Computed values

According to PBEsol+U, rhombohedral cesium thulium oxide CsTmO₂ (space group #166) has a net magnetic moment of 0.50 μB/atom.
According to LAK, wolframite-type GaNbO₄ (remark: doubtful: it includes the strain energy of another functional's geometry) has a formation energy of -2.69 eV/atom.
At the PBEsol level, orthorhombic CoSeS (space group #31) shows a density of states within about 0.4 eV of the Fermi level of 0.725 states/eV per atom, a spin polarisation near the Fermi level of 1.16 % and a largest spin moment on one atom of 0.176 μB.
At the HSE06 level, hexagonal Sr-Pt-Au-Zn compound Sr₄Pt₂AuZn (space group #187) shows a density of states within about 0.4 eV of the Fermi level of 0.481 states/eV per atom.
According to r2SCAN, trigonal Cs₃RbK₂BiAs (space group #156) (m/n superlattice, m = 2, n = 2) has a volume of 48.2 Å³/atom.
At the HSE06+D3(BJ) level, trigonal Hf₂Sn₂S₂Se₅Te (space group #156) (m/n superlattice, m = 2, n = 2) shows a calculated band gap of 0.00 eV.
According to GAM, tetragonal Sr₂Zn₂In₄SnPb (space group #99) (m/n superlattice, m = 1, n = 1) (remark: doubtful: it includes the strain energy of another functional's geometry) has a formation energy of 0.07 eV/atom.
According to r2SCAN, rhombohedral Hf-Au-In-Ga compound Hf₂Au₂InGa (space group #160) (m/n superlattice, m = 2, n = 2) has a formation energy of -0.54 eV/atom.
According to HSE06, orthorhombic Ti-Ag compound TiAg (space group #51) has a density of states within about 0.4 eV of the Fermi level of 0.562 states/eV per atom, a spin polarisation near the Fermi level of -0.75 % and a largest spin moment on one atom of 1.342 μB.
At the HSE06 level, B19 TiAu (space group #51) shows a formation energy of -0.46 eV/atom.
At the SevenNet-0+D3(BJ) (machine-learned potential) level, cubic antiperovskite Ca₃GeO shows a volume of 20.5 Å³/atom. As measured, it has a volume of 21.14 Å³/atom (diffraction).
At the MS1 level, monoclinic Rb₂Al₂AsP (space group #13) (m/n superlattice, m = 2, n = 2) (remark: doubtful: it includes the strain energy of another functional's geometry) shows a formation energy of -0.53 eV/atom.